First-principles data

Q: What does DFT-HSE06 give for Ga2MnO8Sb [Cmmm] (remark: doubtful: it includes the strain energy of another functional's geometry)?
A: The formation energy is -1.5 eV per atom.

Task: estimate the HSE12 result for Bi2Ta3VZr3 [P-62m].
Answer: volume 21 Å³ per atom

Task: estimate the TM result for Cd2PPb2Sb3 [C2] (remark: doubtful: it includes the strain energy of another functional's geometry).
Answer: formation energy 0.2 eV per atom

Q: What does HISS give for CoCuNi8Sn2 [P3m1] (remark: doubtful: the cell isn't fully relaxed)?
A: The density of states within about 0.4 eV of the Fermi level is 0.241 states/eV per atom, the spin polarisation near the Fermi level is 20.99 % and the largest spin moment on one atom is 2.423 μB.

Task: estimate the BLYP result for Co2Ga2HfMg2Zr [P-4m2] (same cell size and shape as Mg2HfZrRh2Ga2).
Answer: magnetic moment 0.2 μB per atom

Q: What does DFT-PBEsol give for CdO [P63mc] (P = 16 GPa) (remark: doubtful)?
A: The longest distance from Cd to its first shell of neighbours is 2.351 Å.

Q: What does r2SCAN+D3(BJ) give for AlC2Ti3 [P63/mmc] (-3% (11-20) biaxial strain)?
A: The density of states within about 0.4 eV of the Fermi level is 0.282 states/eV per atom, the energy relative to the unstrained cell is 29.84 meV/atom and the mean in-plane stress, positive in tension is -13.35 GPa.

Q: What does DFT-PBEsol give for B1 AsU?
A: The formation energy is -0.6 eV per atom.
In the lab, it shows a formation enthalpy of -234.3 kJ/mol, or -1.214 eV/atom (298.15 K, National Bureau of Standards selected thermochemical value).

Q: What does CHGNet 0.3.0 (machine-learned potential) give for Pb2CrWO6 [Fm-3m] (remark: without LO-TO splitting)?
A: The highest zone-center phonon is 735 cm⁻¹.

Task: estimate the DFT-r2SCAN result for Ga13P2 [R-3m].
Answer: density 4.694 g/cm³, mean distance to the nearest neighbour 2.362 Å, lattice constant a 8.089 Å, lattice constant c 18.14 Å and mean distance from the Ga site to its first shell of neighbours 2.578 Å

Task: estimate the DFT-HSE06 result for Ba2GeSe4 [P21/m] (+1% (100) biaxial strain).
Answer: computed smallest direct gap 2.485 eV

Task: estimate the DFT-PBEsol result for B20 MnSi [P213].
Answer: volume 11 Å³ per atom
Experimentally, it has a volume of 11.82 Å³/atom (diffraction).

Task: estimate the DFT-PBEsol result for Cu7Si2 [P-3m1].
Answer: volume 12 Å³ per atom

Task: estimate the r2SCAN+D3(BJ) result for Nb2S2Te4W [P3m1].
Answer: density 7.213 g/cm³, mean distance to the nearest neighbour 2.671 Å, lattice constant a 3.449 Å, lattice constant c 21.09 Å and mean distance from the Nb site to its 6 nearest neighbours 2.768 Å

Q: What does MACE-MPA-0 (machine-learned potential) give for CoNi2Pd [P4/mmm]?
A: The bulk modulus is 199 GPa.

Q: What does DFT-PBEsol give for tetragonal As2BaNi2?
A: The volume is 19 Å³ per atom.

Task: estimate the PET-OMAD-S (machine-learned potential) result for Hg2Mg2SSe3 [P3m1].
Answer: bulk modulus 49 GPa

Task: estimate the revTPSS result for La2Sn2O7 [Fd-3m] (-3% uniaxial strain along [001]).
Answer: computed band gap 2.8 eV
When unstrained La2Sn2O7 (pyrochlore, Fd-3m) is measured, the band gap is 4.5 eV.

Q: What does DFT (LDA) give for AsC2GaV4 [P-6m2]?
A: The density of states within about 0.2 eV of the Fermi level is 0.559 states/eV per atom.

Q: What does MACE-MPA-0 (machine-learned potential) give for GeN8PbSi4 [Pm]?
A: The bulk modulus is 141 GPa.

Task: estimate the DFT-r2SCAN result for Fe8Co3Pt2Ni3 [Amm2] (-0.8% biaxial strain in the (100) plane).
Answer: density of states within about 0.4 eV of the Fermi level 0.725 states/eV per atom, spin polarisation near the Fermi level -62.87 % and largest spin moment on one atom 3.011 μB

Q: What does MS1 give for Co8PtRh [P4/m]?
A: The magnetic moment is 1.6 μB per atom.

Q: What does mTASK give for C6H10Cl4N4Pt [P-1]?
A: The computed smallest direct gap is 3.178 eV.

Q: What does DFT (LDA) give for HfPdNiAl [F-43m]?
A: The formation energy is -0.7 eV per atom.

Q: What does DFT-PBEsol give for Lu2YAlO6 [R-3]?
A: The volume is 12 Å³ per atom.

Q: What does DFT-r2SCAN give for AgCo2Cu [I-4m2]?
A: The volume is 13 Å³ per atom.

Q: What does LAK give for Ge2W [I4/mmm] (+1.2% (001) biaxial strain)?
A: The volume is 16 Å³ per atom.

Task: estimate the DFT-HSE06 result for Cu2HgZrS2Te2 [C2] (-2.25% uniaxial strain along [001], other dimensions held).
Answer: computed band gap 1.0 eV

Task: estimate the MN12-SX result for VNbO5 [P4/nmm] (-0.75% uniaxial strain along [100]).
Answer: computed band gap 3.1 eV

Q: What does PET-OMat-S (machine-learned potential) give for Hf2MoO8Ti [C222]?
A: The volume is 13 Å³ per atom.

Q: What does PET-OMAD-S (machine-learned potential) give for HfIn3Pd4 [R-3m]?
A: The lowest optical phonon at the zone centre (negative if imaginary) is 56.31 cm⁻¹.

Task: estimate the DFT-PBEsol result for AlCuIn4Te8 [P-42m].
Answer: electron effective mass 0.28 electron masses